DFT results

Crystal & Space group & Functional & Remark & Result & expt. \\
\hline
triclinic Al7 Ga8 Mg7 Mn1 O32 Sc1 & P1, #1 & r²SCAN & the magnetic order is undecided & maximum atomic magnetic moment μ$_{max}$ 3.94 μB & - \\
Na2CuP & Pnma & r²SCAN & - & cell volume per atom 22.0 Å³/atom & Na2CuP (Cmcm): volume = 20.05 Å³/atom (diffraction) \\
delafossite AgFeO$_{2}$ & R-3m, #166 & HSE06 & - & computed electronic band gap 2.37 eV & optical gap = 1.82 eV (3-layer polytype, powder, diffuse reflectance) \\
trigonal S16 Sn1 Zn15 & P3m1, #156 & r2SCANh & - & computed band gap with SOC 1.80 eV; ρ 4.13 g cm⁻³; energy relative to competing phases 58 meV per atom & - \\